ordered W$_{0.5}$Mo$_{0.5}$SSe (P3m1), ε$_{biax}$ = +4.5% in the (0001) plane by rev-vdW-DF2 => computed band gap 0.2 eV; vs experiment: W0.5Mo0.5SSe (alloy, P63/mmc): optical gap = 1.74 eV (nanostructure, UV-Vis absorbance)
ferroelectric LiTaO3 (R3c), -1.2% biaxial strain in the (0001) plane by PBEsol (remark: without LO-TO splitting) => highest zone-center phonon frequency 907 cm-1
indium telluride (InTe) (P6$_{3}$/mmc) by PBE+D3(BJ) => volume 35 Å³/atom; vs experiment: InTe (Fm-3m): volume = 29.22 Å³/atom (diffraction)
ordered In$_{0.25}$Ga$_{0.25}$Al$_{0.5}$N (P$\bar{4}$2m), ε$_{biax}$ = +3% in the (100) plane by PBEsol => computed band gap 1.8 eV
Ti2GeSi3 (C222), +0.75% uniaxial strain along [001] by PBE => computed band gap 0.0 eV
alpha-Bi, at a pressure of 6 GPa by PBE => change in volume -12.71 %
Ru-Fe compound RuFe (Cmmm) by PBE => net magnetic moment 1.7 μB/atom
Co-Pt-Cu compound Co$_{2}$PtCu (Cm) by EAM (force field) => volume 12 Å³/atom
ordered AlAs$_{0.875}$Sb$_{0.125}$ (Pm), [010] axis strained uniaxially by -2.4% by r2SCAN => computed band gap 1.4 eV
indium silver telluride (InAgTe$_{2}$) (P$\bar{4}$2$_{1}$m), under biaxial strain of +4.5% in the (100) plane, other dimensions fixed by PBE (remark: doubtful) => density of states within about 0.2 eV of the Fermi level 0.377 states/eV per atom
Mg2SnSiO6 (Cc) by MACE-MPA-0 (machine-learned potential) (remark: without LO-TO splitting) => highest zone-center phonon frequency 926 cm-1
CaLaSn6 (P4/mmm) by PBEsol => density of states within about 0.2 eV of the Fermi level 0.468 states/eV per atom
Sc2Nb2AuAg (P-1), C2/m order by revPBE => density of states within about 0.4 eV of the Fermi level 0.793 states/eV per atom
Hf$_{2}$Nb$_{3}$SiCN$_{3}$ (Imm2) by PBEsol => density of states within about 0.2 eV of the Fermi level 0.471 states/eV per atom
nickel platinum silicide (Ni$_{4}$Pt$_{2}$Si$_{3}$) (Amm2), uniaxial ε_[010] = +1%, ε$_{⊥}$ = 0 by PBEsol => computed band gap 0.0 eV
ordered In$_{0.5}$Ga$_{0.5}$S, atomically thin sheet, biaxial in-plane strain ε = +1% by PBE (remark: doubtful) => ionization energy 6.2 eV
gallium yttrium hydride (GaY$_{2}$H$_{9}$) (P$\bar{3}$m1) by PBE => formation energy 0.0 eV/atom
ordered Sn$_{0.5}$Ge$_{0.5}$O$_{2}$ (P2$_{1}$/c), ε$_{biax}$ = +2% in the (001) plane by PBE => longest distance from Sn to its first shell of neighbours 2.109 Å, strain normal to the (001) plane -1.325 %
ordered Sc$_{0.5}$In$_{0.5}$N (R$\bar{3}$m), under biaxial strain of +3% in the (11$\bar{2}$0) plane, other dimensions fixed by PBEsol => mean distance to the nearest neighbour 2.294 Å, shortest distance from Sc to its first shell of neighbours 2.273 Å, longest distance from Sc to its first shell of neighbours 2.308 Å
TaMoO4 (I41md) by PET-OMat-S (machine-learned potential) (remark: doubtful: it relaxed to a cell whose proportions differ from the given one's by over 8%; without LO-TO splitting) => highest zone-center phonon frequency 797 cm-1
lanthanum scandium oxide (LaScO$_{3}$) (I4/mcm) by MACE-MPA-0+D3(BJ) (machine-learned potential) => lowest optical phonon at the zone centre (negative if imaginary) -162.1 cm⁻¹
tantalum niobium vanadium oxide (TaNb$_{2}$VO$_{10}$) (Pm), [100] axis strained uniaxially by +1.5% by r2SCAN+D3(BJ) => volume 12 Å³/atom
WNbTe4, 2D sheet by PBE => work function 4.9 eV
LaSc$_{2}$S$_{4}$Cl (P4/mmm) by PET-MAD-S 1.6 (machine-learned potential) => bulk modulus 56 GPa